Computed values

| formula | space group | case | theory | remark | result | expt. |
|---|---|---|---|---|---|---|
| 3R-silver indium oxide | - | +2% uniaxial deformation along [11-20] | DFT-PBEsol | without LO-TO splitting | highest-frequency Γ mode without LO–TO splitting 599 cm-1 | unstrained AgInO2 (3-layer polytype, R-3m): highest zone-centre phonon 614 cm⁻¹ (powder, Raman) |
| GaPO$_2$S$_2$ | P1, #1 | - | SevenNet-0 (machine-learned potential) | - | VRH shear modulus G 14.39 GPa; Young's modulus (Voigt–Reuss–Hill average) 35.83 GPa; Poisson's ratio (Hill) 0.245; polycrystalline longitudinal sound velocity 3.961 km/s; polycrystalline shear wave velocity 2.302 km/s; Debye temperature (elastic) 279.9 K | - |
| NaKPH | P3m1, #156 | - | DD-r²SCANH | - | computed min. direct gap 2.882 eV | - |
| InNiRuZr | F-43m, #216 | - | DFT-PBEsol | - | bulk modulus B$_0$ 175 GPa | - |
| NiIrMoW | Pmmm, #47 | - | DFT-PBEsol | - | average DOS within approximately ±0.2 eV of the Fermi level 0.678 states/eV per atom; Fermi velocity averaged over the Fermi surface 4.185 10⁵ m/s; VRH shear modulus G 149.3 GPa; Young's modulus (Voigt–Reuss–Hill average) 386.1 GPa; Poisson's ratio (Hill) 0.293; polycrystalline longitudinal sound velocity 5.649 km/s | - |
| Al$_4$Nb$_2$La | I4/mmm, #139 | - | DFT-r2SCAN | - | average DOS within approximately ±0.2 eV of the Fermi level 0.817 states/eV per atom | - |
| Tl$_2$Y$_2$TeS$_3$ | Cm, #8 | - | DFT (LDA) | - | CBM effective mass 1.14 m0 | - |
| indium niobate (InNbO$_4$) | I4$_1$md, #109 | - | AM05 | - | computed min. direct gap 2.093 eV | - |
| PbSi$_2$CGe$_2$ | Cm, #8 | - | DFT-PBEsol | doubtful: it relaxed to a cell whose proportions differ from the given one's by over 8% | average DOS within approximately ±0.4 eV of the Fermi level 0.079 states/eV per atom | - |
| Ti3Ir2PdAl3 | P-62m | - | BLYP | - | average DOS within approximately ±0.2 eV of the Fermi level 0.334 states/eV per atom | - |
| Ga5AlP4As2 | P3m1 | -1% uniaxial strain along [11-20] | M06-SX | - | computed bandgap 1.07 eV | - |
| AlGaNAs | P-4m2, #115 | - | LAK | - | average DOS within approximately ±0.2 eV of the Fermi level 0.090 states/eV per atom | - |
| Au$_5$Sc | P4/mmm, #123 | - | r²SCAN-L | - | V/N 18.6 Å³/atom | - |
| NbLuSe$_4$ | P2/c, #13 | - | PET-MAD-S 1.6 (machine-learned potential) | - | Debye temperature (elastic) 234.3 K | - |
| Li$_2$ZnSiS$_4$ | Pmn2$_1$, #31 | - | DFT-PBEsol | - | softest optical mode frequency at q = 0 (negative if unstable) 72.10 cm-1; ε$_∞$ (isotropic average) 4.780; zero-frequency electronic refractive index (directional average) 2.186 | - |
| zinc-blende beryllium selenide | F-43m, #216 | (110) in-plane biaxial strain of +1.6% | DFT-r2SCAN | - | crystal density 4.132 g/cm^3; avg. NN distance r$_{NN}$ 2.245 Å; shortest center-to-vertex distance in the Se coordination polyhedron 2.245 Å; maximum first-shell bond length around selenium 2.267 Å; lattice strain perpendicular to the (110) planes -0.697 % | unstrained BeSe (sphalerite, F-43m): density 4.315 g/cm³ |